Simulation summary

NaMnAs (space group P4/nmm), neutral Na-on-As antisite, 24-atom cell, from the pure elements; LDA (remark: doubtful: it includes the strain energy of another functional's geometry); formation energy E_f: 4.18 eV
VSe2 (space group No. 164), point defect As_Se, on 1 of 18 sublattice sites; PET-OMat-S (machine-learned potential) (remark: doubtful: it includes the strain energy of another functional's geometry); substitutional energy: 1.12 eV
CaAgP (space group P-62m), (10-10) surface, 12.0 Å film; PET-MAD-S 1.6+D3(BJ) (machine-learned potential); γ_surf: 1.35 J m-2
beta′-MoO3 (space group P21/c); r2SCAN; a-axis lattice constant: 7.191 angstrom; b lattice parameter: 7.621 angstrom; unit-cell parameter c: 10.53 angstrom; conventional unit cell angle β: 132.0 deg [experiment: a = 7.425 Å (neutron powder diffraction, on the paper's own axes)]
InAl2N2P (space group No. 156), point defect Ge_N (next to 1 Al), on 1 of 8 sublattice sites; r2SCAN; DOS within ~0.4 eV of E_F: 0.160 states/eV per atom
Fe (space group Fm-3m), (110) surface, 4.8 Å film; MEAM (force field); γ_surf: 2.34 J m-2 [experiment: Fe (δ, Im-3m): mean surface energy = 2.22 J/m² (high temperature, near melting point)]
ordered W0.5Mo0.5P1.5As0.5 (space group No. 8), point defect v_P (q = 0) (next to 1 P), 36 atoms per supercell, pure elements as reference; PET-OMat-S (machine-learned potential); formation energy E_f: 2.38 eV
ordered W0.75Mo0.25S0.75Se1.25 (space group No. 156), point defect P_Se (site 4 of 5), on 1 of 15 sublattice sites; PBE (remark: doubtful); total magnetic moment per cell: 0.000 μ_B; maximum local spin moment: 0.000 μ_B
ordered Cd0.5Hg0.5S0.125Se0.125Te0.75 (space group No. 25); MACE-MPA-0+D3(BJ) (machine-learned potential); shear sound speed (polycrystalline): 1.352 km s⁻¹; θ_D from elastic constants: 141.2 K
CoAl4 (space group No. 166); MEAM (force field); lowest Γ-point phonon frequency excluding acoustic modes (imaginary reported as negative): 104.0 1/cm
Ba4In2S5Te2 (space group No. 127), (100) slab, t_film = 12.7 Å; PBE; average distance from each atom to its closest neighbor: 2.760 angstrom; separation of the film's two opposite outermost atomic planes: 11.58 angstrom; separation of the closest pair of atoms: 2.437 angstrom
InGaAlN3 (space group No. 44), point defect v_N (q = 0) (next to 2 Ga and 2 In), 30 atoms per supercell, pure elements as reference; PBE (remark: doubtful: it includes the strain energy of another functional's geometry); formation energy E_f: 2.28 eV
MoCoAl2 (space group No. 123); PBE; a-axis lattice constant: 2.771 angstrom; unit-cell parameter c: 7.013 angstrom
CrMo3C2N2 (space group No. 164), (11-20) slab, t_film = 5.7 Å; LDA (remark: doubtful); DOS within ~0.2 eV of E_F: 0.692 states/eV per atom
ordered Ga0.5Al0.5As (space group No. 31), (100) slab, t_film = 6.0 Å; r2SCAN; γ_surf: 0.84 J m-2
wurtzite InN (space group No. 186), (11-20) slab, t_film = 7.2 Å; PBE; average distance from each atom to its closest neighbor: 2.118 angstrom; separation of the film's two opposite outermost atomic planes: 5.448 angstrom; separation of the closest pair of atoms: 2.080 angstrom
ordered Si0.875Ge0.125 (space group No. 8), point defect Ga_Ge, on 1 of 4 sublattice sites; PBEsol; substitutional energy: 0.54 eV
Hf2Zr2CN3 (space group No. 160); PBEsol; volume: 11.8 Å3/atom
PbHgSeTe (space group No. 186), sheet, layer count 2; PBEsol+D3(BJ); cleaving energy: 0.60 J m-2
ordered Y2Hf0.5Zr0.5SiO7 (space group No. 8); LDA; formation energy per atom: -3.71 eV per atom
Sr3As2O8 (space group No. 166), point defect v_O (q = 0) (3-fold site), 52-atom host supercell; r2SCAN; average outward relaxation of the first-neighbor shell around the defect: -0.177 angstrom; maximum host-atom displacement: 0.292 angstrom
1T-TiTe2, sheet, layer count 3; r²SCAN+D3(BJ); electron work function: 4.97 eV [experiment: TiTe2 (1T-CdI2 type, P-3m1): work function = 5.5 eV ((001) face, very-low-energy electron diffraction)]
scheelite-type ZrSiO4, (001) slab, t_film = 10.5 Å; PBE; valence band maximum below the vacuum level: 7.48 eV
ordered InAs0.8Sb0.2 (space group No. 160), (11-20) slab, t_film = 4.4 Å; PBEsol; γ_surf: 0.42 J m-2
ordered Na0.5Li0.5NbO3 (space group No. 146); PBEsol; calculated band gap: 3.13 eV
ZrWN2 (space group No. 187), (11-20) slab, t_film = 7.3 Å; PBE; DOS within ~0.2 eV of E_F: 0.278 states/eV per atom
TaCrMoC3 (space group No. 156), +1% biaxial strain in the (0001) plane; PBE; DOS within ~0.4 eV of E_F: 0.507 states/eV per atom; degree of spin polarisation around E_F: 9.46 %; maximum local spin moment: 1.603 μ_B
GaAlNAs (space group P3m1), (11-20) surface, 7.0 Å film; LDA (remark: doubtful: it includes the strain energy of another functional's geometry); γ_surf: 0.21 J m-2
ZnSiN2 (space group No. 160); PBEsol; compression modulus: 185 GPa
Sr2TiTaO6 (space group No. 123), point defect H_i (q = 0), 30-atom host supercell; PBE; DOS within ~0.4 eV of E_F: 0.251 states/eV per atom
O3-type NaFeO2, (11-20) slab, t_film = 6.1 Å; r2SCAN (remark: not the ground state); maximum local spin moment: 2.442 μ_B
NbMoRu2 (space group No. 123), vanadium-on-niobium substitution, on 1 of 8 sublattice sites; PBEsol; a-axis lattice constant: 2.825 angstrom; unit-cell parameter c: 7.403 angstrom; mean dopant–neighbour distance over the 12 closest atoms: 2.727 angstrom; ΔV/V (per-atom volumes): -0.905 %